First-principles data

Crystal & Symmetry & Functional & Remark & ΔE_f [eV atom⁻¹] & experimental value \\
\hline
Ti4HfTe10 & P-3m1 & rev-vdW-DF2 & - & -0.74 & - \\
HgCdSSe & P3m1 & PET-OMat-S (machine-learned potential) & - & -0.38 & - \\
CuRhTi4 & Cmmm & LDA & doubtful: it includes the strain energy of another functional's geometry & -0.36 & - \\
FePtPdNi & P2/m & r²SCAN & - & -0.12 & - \\
PdNiPt8La2 & P6/mmm & SCAN+rVV10 & doubtful: it includes the strain energy of another functional's geometry & -0.84 & - \\
Zr2Ti2C3 & C2/m & GGA-PBEsol & - & -0.87 & - \\
Al2Ga2N3Sb & Cm & LDA & doubtful: it includes the strain energy of another functional's geometry & -0.51 & - \\
RhLaSi2 & Cmcm & SCAN & doubtful: it includes the strain energy of another functional's geometry & -1.02 & - \\
GeSnS2Te2 & P-3m1 & vdW-DF-C09 & - & -0.23 & - \\
Pb5Se5Te & C2/m & HSE & doubtful: it includes the strain energy of another functional's geometry & -0.37 & - \\
Mo2BaO4 & Imma & LDA & doubtful: it includes the strain energy of another functional's geometry & -2.15 & - \\
MoW3Se2Te6 & P3m1 & rev-vdW-DF2 & - & -0.21 & - \\
Lu2TaNbO8 & P-1 & MACE-MPA-0 (machine-learned potential) & - & -3.38 & - \\
CuCoRhIr & P3m1 & GGA-PBEsol & - & 0.07 & - \\
ZnPb2S3 & Amm2 & r²SCAN & - & -0.55 & - \\
InCuS2 & P1 & r²SCAN & - & -0.61 & InCuS2 (I-42d): formation enthalpy = -221.7 kJ/mol, or -0.5744 eV/atom \\
Ga2NiP3 & Cm & LDA & - & -0.22 & - \\
Pb7SSe5Te & R3m & PET-OMAD-S (machine-learned potential) & - & -0.51 & - \\
Pt9FeMn2 & P-3m1 & r²SCAN+rVV10 & - & -0.45 & - \\
TaCr2B4 & Immm & RPA@r²SCAN & - & -0.56 & - \\
Ga5N3Se3 & Pmm2 & r²SCAN & - & -0.48 & - \\
HfPr2N2S2 & I4/mmm & MACE-MPA-0 (machine-learned potential) & - & -1.83 & - \\
InNi2 & P-3m1 & HSE & doubtful: it includes the strain energy of another functional's geometry & -0.09 & - \\
AuNi2CrN & P4/mmm & PET-OMat-S (machine-learned potential) & not the ground state & -0.13 & - \\
Fe2IrCo2NiGa2 & P-4m2 & vdW-DF-cx & doubtful: it includes the strain energy of another functional's geometry & -0.18 & - \\
B5N2P2Sb & R3m & SevenNet-0 (machine-learned potential) & doubtful: it relaxed to a cell whose proportions differ from the given one's by over 8% & 0.03 & - \\
W5Se2 & I4/mmm & optB88-vdW & - & 0.08 & - \\
Pd2Ni2Ba2Sb3 & I-4m2 & MS2 & doubtful: it includes the strain energy of another functional's geometry & -0.53 & - \\
Ni2TaZn & P4/mmm & PET-OMat-S (machine-learned potential) & - & -0.23 & - \\
Mo2WTaSe8 & Imm2 & vdW-DF-cx & doubtful: it includes the strain energy of another functional's geometry & -0.65 & - \\
InCo3AuNi & P-6m2 & PET-OMat-S (machine-learned potential) & - & 0.23 & - \\
Zr4HgC2Bi & P-6m2 & MACE-MPA-0 (machine-learned potential) & - & -0.69 & - \\